First-principles data

cubic ordered Sr<sub>0.75</sub>Ca<sub>0.25</sub>O (Pm-3m, No. 221) by DFT-LDA => theoretical widest band gap in the vicinity of the Fermi level 3.172 eV, theoretical E<sub>LUMO</sub> − E<sub>HOMO</sub> 3.172 eV
monoclinic Zn<sub>2</sub>WO<sub>4</sub> (C2/c, No. 15), point defect In<sub>Zn</sub>, sublattice concentration 1/8 by SCAN+rVV10 => theoretical widest band gap in the vicinity of the Fermi level 1.277 eV, theoretical E<sub>LUMO</sub> − E<sub>HOMO</sub> 0.000 eV
trigonal disilver hydrogen phosphate (Ag<sub>2</sub>HPO<sub>4</sub>) (P3<sub>1</sub>12, No. 151) by HISS => theoretical widest band gap in the vicinity of the Fermi level 3.762 eV, theoretical E<sub>LUMO</sub> − E<sub>HOMO</sub> 3.762 eV
reidite (zirconium(IV) silicate) (I4<sub>1</sub>/a, No. 88), point defect Sn<sub>Si</sub>, sublattice concentration 1/4 by LAK => theoretical widest band gap in the vicinity of the Fermi level 4.700 eV, theoretical E<sub>LUMO</sub> − E<sub>HOMO</sub> 4.700 eV [experiment: undoped ZrSiO4 (amorphous): band gap 6.0 eV]
rhombohedral BaB<sub>2</sub>GeO<sub>6</sub> (R-3, No. 148), point defect Al<sub>Ge</sub>, sublattice concentration 1/7 by HISS => theoretical widest band gap in the vicinity of the Fermi level 6.227 eV, theoretical E<sub>LUMO</sub> − E<sub>HOMO</sub> 0.492 eV, net spin magnetisation per cell 1 Bohr magnetons, maximum local spin moment 0.105 Bohr magnetons
ilmenite nickel titanium trioxide (R-3, No. 148), point defect Pt<sub>Ni</sub>, sublattice concentration 1/8 by DD-r2SCANH (remark: not the ground state; doubtful) => theoretical widest band gap in the vicinity of the Fermi level 1.595 eV
orthorhombic yttrium orthoscandate (YScO<sub>3</sub>) (Imma, No. 74), point defect Hf<sub>Y</sub>, sublattice concentration 1/6 by r²SCAN => theoretical widest band gap in the vicinity of the Fermi level 3.954 eV, theoretical E<sub>LUMO</sub> − E<sub>HOMO</sub> 0.000 eV [experiment: YScO3 (phase not stated): band gap 5.8 eV (film, co-sputtered on Ge)]
TiGeO4 (Cmmm), Ga substituting for Ge, 1 in 4 by mTASK => theoretical widest band gap in the vicinity of the Fermi level 2.634 eV, theoretical E<sub>LUMO</sub> − E<sub>HOMO</sub> 0.000 eV
triclinic In<sub>2</sub>Ga<sub>5</sub>Sb<sub>7</sub> (P1, No. 1), point defect Si<sub>In</sub>, sublattice concentration 1/4 by HSE (remark: doubtful: the k-mesh, or the interpolation on it, may be too coarse) => theoretical widest band gap in the vicinity of the Fermi level 0.285 eV
trigonal ordered Hg<sub>0.5</sub>Zn<sub>0.5</sub>Se (P3m1, No. 156) by HSE => theoretical widest band gap in the vicinity of the Fermi level 0.471 eV, theoretical E<sub>LUMO</sub> − E<sub>HOMO</sub> 0.471 eV
Sr2CuP2O8 (C2/m), neutral O vacancy (site 1 of 3), 26-atom cell by HSEsol (remark: not the ground state; doubtful) => theoretical widest band gap in the vicinity of the Fermi level 2.060 eV
smirnite (Bi<sub>2</sub>TeO<sub>5</sub>), point defect Hf<sub>Bi</sub> (3-fold site), sublattice concentration 1/8 by mTASK => theoretical widest band gap in the vicinity of the Fermi level 2.962 eV, theoretical E<sub>LUMO</sub> − E<sub>HOMO</sub> 0.000 eV [experiment: undoped Bi2TeO5 (Aem2): band gap 3.21 eV]
InBiO4 (P2/c), Zn substituting for In, 1 in 4 by HSE => theoretical widest band gap in the vicinity of the Fermi level 0.940 eV, theoretical E<sub>LUMO</sub> − E<sub>HOMO</sub> 0.940 eV, net spin magnetisation per cell 1 Bohr magnetons, maximum local spin moment 0.439 Bohr magnetons
monoclinic VMn<sub>2</sub>Se<sub>3</sub> (Pm, No. 6), neutral point defect Vac<sub>Se</sub> (next to 2 Mn and 2 V), 24-atom simulation cell by HSE (remark: doubtful: the moment doesn't fit the electron count, so bands are partly filled on this k-mesh) => theoretical widest band gap in the vicinity of the Fermi level 0.372 eV, theoretical E<sub>LUMO</sub> − E<sub>HOMO</sub> 0.000 eV, net spin magnetisation per cell 1 Bohr magnetons, maximum local spin moment 4.249 Bohr magnetons
triclinic H<sub>8</sub>CdCuO<sub>4</sub>Cl<sub>4</sub> (P-1, No. 2), point defect Br<sub>Cl</sub> (2-fold site), sublattice concentration 1/12 by DD-RSH-CAM (remark: doubtful) => theoretical widest band gap in the vicinity of the Fermi level 6.346 eV
orthorhombic Ga<sub>3</sub>Al<sub>3</sub>As<sub>4</sub>Sb<sub>2</sub> (Pmm2, No. 25), neutral point defect Ga<sub>Sb</sub> (site 2 of 2), 24-atom simulation cell by HSE12 => theoretical widest band gap in the vicinity of the Fermi level 0.376 eV, theoretical E<sub>LUMO</sub> − E<sub>HOMO</sub> 0.000 eV, net spin magnetisation per cell 0.000 Bohr magnetons, maximum local spin moment 0.000 Bohr magnetons